Q: What does DFT-PBEsol give for FeCrB8 (C2/m, No. 12)?
A: The mean bond length between the Fe site and its 12 nearest neighbours is 2.125 Å.

Task: estimate the DFT-PBEsol result for monoclinic ZrO2.
Answer: cell volume per atom 11.6 Å^3/atom
As measured, it has a volume of 11.74 Å³/atom (diffraction).

Task: estimate the PET-OMat-S (machine-learned potential) result for Ir4Mo2NbTaSi4 (Pm, No. 6).
Answer: cell volume per atom 14.7 Å^3/atom

Task: estimate the DFT-PBEsol result for SnSiO4 (P2, No. 3) ((100) biaxial strain, ε∥ = +2.4%, ε⊥ = 0).
Answer: CBM effective mass 0.48 m₀

Q: What does DFT-PBE give for BiCd2AsS6 (P-31m, No. 162) (P-31m chemical order, 33% hetero-pairs)?
A: The mass density is 4.564 g/cm³, the average distance from each atom to its closest neighbor is 2.545 Å, the unit-cell edge length a is 6.603 Å and the c is 13.51 Å.

Task: estimate the DFT-PBE result for B2 TiPd (Pm-3m).
Answer: N(E) within ~0.2 eV of EF 1.612 states/eV per atom and average Fermi velocity 3.427 10⁵ m/s

Task: estimate the DFT (LDA) result for CdFe5O8 (F-43m, No. 216) (3 GPa).
Answer: calculated Eg 0.00 eV

Task: estimate the DFT-r2SCAN result for Al6NbW (C2/m, No. 12).
Answer: N(E) within ~0.2 eV of EF 0.386 states/eV per atom

Q: What does MACE-MPA-0 (machine-learned potential) give for InScO3 (R3c, No. 161) (remark: without LO-TO splitting)?
A: The top zone-centre optical mode is 606 1/cm.

Q: What does DFT-PBEsol give for ZrTi3O8 (Pm)?
A: The unit-cell edge length a is 6.040 Å, the unit-cell parameter b is 3.790 Å, the c is 9.186 Å, the mass density is 2.865 g/cm³, the average distance from each atom to its closest neighbor is 1.857 Å and the angle between the a and c axes of the conventional cell is 90.82 °.

Q: What does DFT-PBE give for VTaO5 (Pm, No. 6) (in the TaNbO5 lattice)?
A: The average distance from each atom to its closest neighbor is 1.872 Å and the mean bond length between the V site and its 6 nearest neighbours is 2.001 Å.

Q: What does DFT-PBEsol give for Ba2TiSnO6 (Fm-3m)?
A: The cell volume per atom is 13.3 Å^3/atom.

Task: estimate the DFT-PBE result for Co4HfZrSi4 (C2/m).
Answer: N(E) within ~0.2 eV of EF 0.544 states/eV per atom

Q: What does SCAN give for Fe2MgO4 (I4_1/amd, No. 141)?
A: The max. atomic spin moment ms is 4.103 μB.
When Fe2MgO4 (spinel, Fd-3m) is measured, the ordered moment is 3.89 μB (for Fe, Fe3+ on tetrahedral A site, 14 mol% Mg on A sites, neutron diffraction).

Task: estimate the DFT-HSE06 result for YScGa2N4 (Cm).
Answer: calculated Eg 2.31 eV

Task: estimate the SevenNet-l3i5 (machine-learned potential) result for CdSrO2 (R-3m, No. 166).
Answer: cell volume per atom 15.5 Å^3/atom

Q: What does DFT (LDA) give for a 2D form of SnZrSe4 (in-plane uniaxial ε = +1.2%, ⊥ shortest lattice translation)?
A: The vacuum work function is 5.96 eV.

Task: estimate the EAM (force field) result for L12-ordered PtFe3.
Answer: cell volume per atom 11.9 Å^3/atom
In the lab, it shows a volume of 14.49 Å³/atom (diffraction).

Q: What does DFT-PBE give for Ge2SiN4 (P2_1/m, No. 11) (ε_biax = -1.6% in the (010) plane)?
A: The largest Ge–ligand distance in the first coordination shell is 1.860 Å and the lattice strain perpendicular to the (010) planes is 0.789 %.

Task: estimate the DFT-PBEsol result for AlGaP2 (R3m, No. 160).
Answer: cell volume per atom 20.3 Å^3/atom

Task: estimate the PBE+U result for Cr2TiK6F18 (P321, No. 150).
Answer: max. atomic spin moment ms 2.000 μB

Q: What does DFT-r2SCAN give for WTiO4 (Cmmm)?
A: The largest O–ligand distance in the first coordination shell is 2.020 Å.

Q: What does DFT-PBEsol give for NiPt3Si4 (Cmc2_1, No. 36) (ε_biax = -2% in the (001) plane)?
A: The largest Ni–ligand distance in the first coordination shell is 2.882 Å and the lattice strain perpendicular to the (001) planes is 1.931 %.

Task: estimate the LDA (VWN) result for Ni4GeSi (P-6m2, No. 187).
Answer: N(E) within ~0.2 eV of EF 0.589 states/eV per atom

Task: estimate the DFT-PBEsol result for GaInSb2 (P3m1, No. 156).
Answer: B0 46 GPa

Q: What does HSE06@PBE give for NbTaO5 (Pmn2_1, No. 31)?
A: The calculated minimum direct energy gap is 4.799 eV.

Q: What does DFT-r2SCAN give for GeSc2Se2Te2 (I-4m2, No. 119) (ε_biax = +0.8% in the (001) plane)?
A: The lattice strain perpendicular to the (001) planes is -0.176 %.

Q: What does DFT (LDA) give for zinc-blende GaP (under uniaxial strain of -2% in the [110] direction) (remark: without LO-TO splitting)?
A: The top zone-centre optical mode is 376 1/cm.
Experimentally, unstrained GaP (F-43m) has a highest zone-centre phonon of 364.2 cm⁻¹ (far-infrared ellipsometry).

Task: estimate the DFT-r2SCAN result for MnFePd3Ni3 (Pmmm).
Answer: net spin moment 1.30 Bohr magnetons per atom

Task: estimate the DFT-PBEsol result for Ni3PtGeSi3 (Pm, No. 6) ((010) biaxial strain, ε∥ = +2.4%, ε⊥ = 0).
Answer: average distance from each atom to its closest neighbor 2.350 Å, distance from germanium to the closest atom in its first coordination shell 2.399 Å and largest Ge–ligand distance in the first coordination shell 2.619 Å

Task: estimate the MACE-MPA-0 (machine-learned potential) result for SnHfGe2O8 (Cm, No. 8).
Answer: formation enthalpy -2.20 eV per atom

Task: estimate the PET-OMat-S (machine-learned potential) result for PbGe3 (P63mc).
Answer: B0 44 GPa